First-principles data

| Crystal | Space group | System | Method | Remark | Result | experiment |
|---|---|---|---|---|---|---|
| MoS2 | - | sheet, on the lattice of MoSe2 | r²SCAN | - | ionization potential (IP) 5.8 eV | - |
| 8H-zinc sulfide | - | +2% equibiaxial strain in (0001) | PBEsol | - | electron band mass 0.16 m₀ | unstrained ZnS (hexagonal (C6v)): electron mass = 0.28 m_e (single crystal) |
| TiVSi$_{4}$ | F222 | - | PBE | - | density of states within about 0.2 eV of the Fermi energy 0.338 states/eV per atom | - |
| ordered Sn$_{0.3}$Ge$_{0.4}$Si$_{0.3}$ | Cm | - | MACE-MPA-0 (machine-learned potential) | without LO-TO splitting | top zone-centre optical mode 368 1/cm | - |
| RuNiCuAl | P4mm | -1% uniaxial strain along [001] | r²SCAN | - | density of states within about 0.2 eV of the Fermi energy 0.939 states/eV per atom; mean carrier speed at the Fermi energy 2.713 10⁵ m/s | - |
| ordered Zn$_{0.5}$Cd$_{0.5}$Al$_{2}$Se$_{4}$ | C2 | - | r²SCAN | doubtful | direction-averaged hole mass m$_{h}$ (harmonic mean) 0.582 m₀ | - |
| beta-indium monoselenide | - | -1.5% equibiaxial strain in (0001) | HSE06@PBE | - | computed band gap 1.3 eV | unstrained InSe (P63/mmc): band gap = 1.34 eV (12 K, photoluminescence) |
| AuGa$_{3}$ | Amm2 | - | MACE-MPA-0 (machine-learned potential) | - | lowest ω$_{opt}$(Γ) (< 0 if imaginary) 33.32 1/cm | - |
| Cd7MgSe8 | P3m1 | - | LAK | - | direction-averaged hole mass m$_{h}$ (harmonic mean) 0.404 m₀ | - |
| B2 RuAl | Pm-3m | -3% biaxial strain in the (001) plane | CHGNet 0.3.0 (machine-learned potential) | - | lowest ω$_{opt}$(Γ) (< 0 if imaginary) 167.9 1/cm | - |
| Hf$_{2}$NTe | Pmm2 | - | MACE-MPA-0 (machine-learned potential) | doubtful: it relaxed to a cell whose proportions differ from the given one's by over 8%; without LO-TO splitting | top zone-centre optical mode 328 1/cm | - |
| BaCaVO$_{4}$ | I4mm | -1.5% equibiaxial strain in (100) | PET-OMat-S (machine-learned potential) | - | strain-induced change in total energy 3.208 meV per atom; half-trace of the in-plane stress tensor (compression negative) -2.439 GPa | - |